Computed values

formula, symmetry, case, functional, remark, result, measured
Cd2Si2PSb2As, C2, -, GGA-PBEsol, -, shear modulus (Hill average) 27.93 GPa; Young's modulus (Hill average) 72.54 GPa; highest zone-centre vibration of the computed cell 424.3 cm⁻¹; energy of mixing from Cd2Si2PAs3 and Cd2Si2PSb3 in the C2 structure 22.96 meV/atom; Poisson's ratio (Hill average) 0.299; longitudinal speed of sound in a polycrystal 4.379 km/s, -
CuSnBi, "P63mc, hexagonal", -, GGA-PBEsol, -, bulk modulus 58 GPa, -
InO, I4/mmm, at 2 GPa, WC, -, volume 17.7 Å³ per atom, -
LiHfRhSi, "F-43m, cubic", -, PET-MAD-S 1.6 (machine-learned potential), -, lowest optical phonon at the zone centre (negative if imaginary) 181.3 cm⁻¹, -
VIr2Ni2, C2/m, -, optB88-vdW, -, volume 12.8 Å³ per atom, -
NiCu, "I41/amd, tetragonal", same cell size and shape as AuCu, HSE06 hybrid DFT, -, magnetic moment 0.49 μB per atom, -
Sr3V2O8, R-3m, +1.5% biaxial strain in the (10-10) plane, GGA-PBEsol, -, "energy relative to the unstrained cell 3.206 meV/atom; mean in-plane stress, positive in tension 2.397 GPa", -
VMoS4, Pm, -, rVV10, -, volume 17.9 Å³ per atom, -
MgCd2WN4, I-42m, -, GGA-PBEsol, -, elastic constant C13 110.1 GPa; elastic constant C33 180.0 GPa; elastic constant C44 52.18 GPa; Poisson's ratio (Hill average) 0.346; longitudinal speed of sound in a polycrystal 5.161 km/s; transverse speed of sound in a polycrystal 2.503 km/s, -
MgZn2Se3, "P63mc, hexagonal", -, PET-MAD-S 1.6 (machine-learned potential), -, elastic constant C44 19.00 GPa; Poisson's ratio (Hill average) 0.312; longitudinal speed of sound in a polycrystal 4.376 km/s; transverse speed of sound in a polycrystal 2.287 km/s; elastic Debye temperature 264.3 K, -
Re3SnGe2, P6/mmm, on the lattice of Mn3SnGe2, r2SCAN meta-GGA, -, mean distance to the nearest neighbour 2.541 Å; mean distance from the Re site to its 10 nearest neighbours 2.593 Å, -
CaScNi2Ga2, "P-3m1, trigonal", -, N12, -, volume 17.4 Å³ per atom, -
NbCu5, Cmmm, -, r2SCAN meta-GGA, -, lowest optical phonon at the zone centre (negative if imaginary) -41.77 cm⁻¹, -
BaPtSn3, "I4mm, tetragonal", -, LDA (VWN), -, theoretical band gap 0.00 eV, -
B8 AlP, -, -, MACE-MPA-0 (machine-learned potential), -, volume 16.2 Å³ per atom, -
MgHg2S3, "Cmc21, orthorhombic", -, GW (G0W0 from PBEsol), -, theoretical band gap 1.37 eV, -
LiNaGa2S4, I-4, -, PBE0, -, volume 21.7 Å³ per atom, -
CdGa4P4Se, "R3m, rhombohedral", -, GGA-PBEsol, -, elastic Debye temperature 357.4 K, -
ZnH4O2Br2, "C2/m, monoclinic", -, GGA-PBEsol, -, lowest optical phonon at the zone centre (negative if imaginary) -71.46 cm⁻¹; mean electronic relative permittivity 3.315; long-wavelength refractive index (mean over directions) 1.821, -
TiMo2N, P4/nmm, -, WC, -, density of states within about 0.2 eV of the Fermi level 0.610 states/eV per atom, -
delafossite LaCuO2, R-3m, -, GGA-PBEsol, -, volume 17.7 Å³ per atom, volume = 18.10 Å³/atom (diffraction)
Sc2InN3, I4/mmm, at 5 GPa, HSE06 hybrid DFT, -, theoretical smallest direct gap 1.624 eV, -
PbScO2F, P21/m, -, GGA-PBEsol, -, lowest optical phonon at the zone centre (negative if imaginary) 66.79 cm⁻¹; mean electronic relative permittivity 4.696; long-wavelength refractive index (mean over directions) 2.167, -
Ti2Pt2SnSi, "P-4m2, tetragonal", same cell size and shape as Ti2Pt2GeSi, HSE12s, -, theoretical band gap 1.43 eV, -
CsNaMoCl6, P312, -, MACE-MPA-0 (machine-learned potential), -, bulk modulus 10 GPa, -
BaAu2Te2, "I4/mmm, tetragonal", -, GGA-PBEsol, -, theoretical band gap 0.00 eV, -
MgFeNi2C, "P4/mmm, tetragonal", "under uniaxial strain of -1.5% in the [100] direction, other dimensions fixed", GGA-PBEsol, without LO-TO splitting, highest zone-center phonon 656 cm⁻¹, -
AgYSSe, "R3m, rhombohedral", -, MACE-MPA-0 (machine-learned potential), -, formation energy -1.23 eV per atom, -
RbNaMg2As2, "P4mm, tetragonal", -, MN15, -, theoretical smallest direct gap 2.608 eV, -
SiAsS, P-1, +2.4% uniaxial strain along [100], DD-r2SCANH, -, theoretical smallest direct gap 2.972 eV, -
Y10PN, "P2/m, monoclinic", "(001) plane strained biaxially by +3%, remaining dimensions unchanged", GGA-PBEsol, -, lowest optical phonon at the zone centre (negative if imaginary) 33.28 cm⁻¹, -
SiH3I, "Pmn21, orthorhombic", pressure: 1.5 GPa, HSE06+D3, -, lattice constant a 6.840 Å; lattice constant b 5.928 Å; lattice constant c 4.310 Å; density 3.003 g/cm³; mean distance to the nearest neighbour 1.667 Å; shortest distance from H to its first shell of neighbours 1.475 Å, -